According to GGA-PBEsol, VNiSi (F-43m) has a cell volume per atom of 13.3 Å³/atom.
According to PBE0, Si2GeSn (Pmm2) (+3% biaxial strain in the (001) plane) (remark: doubtful: the step to a band edge, which was taken from another method's bands, may not hold here) has a calculated min. direct gap of 1.491 eV.
At the PET-MAD-S 1.6+D3(BJ) (machine-learned potential) level, ScAlN2 (P4/mmm) (+3% biaxial strain in the (100) plane) shows a total energy per atom referenced to zero strain of 28.58 meV per atom and an average of the two in-plane principal stresses (tension taken as positive) of 14.75 GPa.
According to GGA-PBE, intermetallic MnCo6Ni5 (P3m1, #156) has a total magnetic moment per atom of 1.13 μ_B/atom.
According to GGA-PBE, the indium aluminum arsenide In2AlAs3 (C2221, #20) (remark: doubtful: it includes the strain energy of another functional's geometry) has an energy relative to the ordered I-4m2 structure of -9.097 meV per atom.
According to PET-OMat-S (machine-learned potential), Ti2GaAl (Cmmm) (-1.5% biaxial strain in the (100) plane) has a cell volume per atom of 15.7 Å³/atom.
At the rev-vdW-DF2 level, ordered AlTe0.5S0.5 (Fmmm, #69) (at 3 GPa) shows a density of states within about 0.2 eV of the Fermi energy of 0.114 states/eV per atom.
According to GFN1-xTB (tight binding), NbW3S8 (P-6m2) (-1% uniaxial strain along [0001]) has a density of states within about 0.4 eV of the Fermi energy of 0.261 states/eV per atom, a total energy per atom referenced to zero strain of 0.486 meV per atom and a uniaxial normal stress (compression negative) of -0.908 GPa.
According to PET-OMAD-S (machine-learned potential), Ti2Nb2CN3 (Pmmm) (-0.5% uniaxial strain along [010]) has a total energy per atom referenced to zero strain of 0.455 meV per atom and a uniaxial normal stress (compression negative) of -2.881 GPa.
According to WC, a 2D slab of PbSiCS (remark: doubtful) has an electron affinity χ of 3.91 eV.
At the GGA-PBEsol level, MgZn2Se3 (Immm) shows a cell volume per atom of 19.0 Å³/atom.
At the GGA-PBE level, Cu6In3Al2GaO12 (P-31m, #162) (-1% biaxial strain in the (0001) plane) shows a cell volume per atom of 12.2 Å³/atom.
According to GGA-PBE, the barium titanium lead oxide Ba2TiPbO6 (P4/mmm, #123) (at 2.5 GPa) has a unit-cell parameter a of 4.168 Å, a c-axis length of 8.284 Å, a density of 7.220 g/cm³, an average nearest-neighbor distance of 2.188 Å, a shortest Ti–neighbor distance in the first coordination shell of 1.916 Å and a d_max from Ti to its first coordination shell of 2.084 Å.
At the GGA-PBEsol level, orthorhombic BaBr2 (Pnma, #62) (at 2 GPa) shows a total (electronic + ionic) dielectric constant of 9.2.
At the LDA level, ZrSnS3Te (P3m1, #156) (-1.5% biaxial strain in the (0001) plane) shows a cell volume per atom of 23.0 Å³/atom.
According to WC, intermetallic Ag3Cd (Pnnm, #58) has a density of states within about 0.2 eV of the Fermi energy of 0.270 states/eV per atom.
According to GGA-PBE, a 2D slab of tungsten zirconium sulfide WZrS4 (on the lattice of WMoS4) has a density of states within about 0.2 eV of the Fermi energy of 0.460 states/eV per atom.
At the r²SCAN level, the barium niobium vanadium oxide BaNb2V2O11 (R-3m, #166) shows a total magnetic moment per atom of 0.00 μ_B/atom.
At the LDA level, intermetallic SrHfMn2Ga10 (Pmmm, #47) shows a density of states within about 0.4 eV of the Fermi energy of 0.607 states/eV per atom.
At the revTPSS level, the hafnium zirconium ruthenium nitride Hf2ZrRuN4 (Pmmm, #47) (+0.8% biaxial strain in the (001) plane) shows a density of states within about 0.2 eV of the Fermi energy of 0.337 states/eV per atom.
According to rev-vdW-DF2, wurtzite InN has a formation energy from the elements of -0.02 eV atom⁻¹. Experimentally, it has a formation enthalpy of -17 kJ/mol.
According to r²SCAN, α-MoB2 (P6/mmm) has a cell volume per atom of 8.7 Å³/atom. As measured, it has a volume of 8.14 Å³/atom (diffraction).
At the revPBE level, rock-salt HfN (remark: without LO-TO splitting) shows a highest Γ-point phonon frequency of 469 cm-1.
At the GW (G0W0@LDA) level, hexagonal diamond Si (P63/mmc, #194) shows a calculated min. direct gap of 1.618 eV. In the lab, Si (phase not stated) shows a smallest direct gap of 3.4 eV (4.2 K, at Γ point).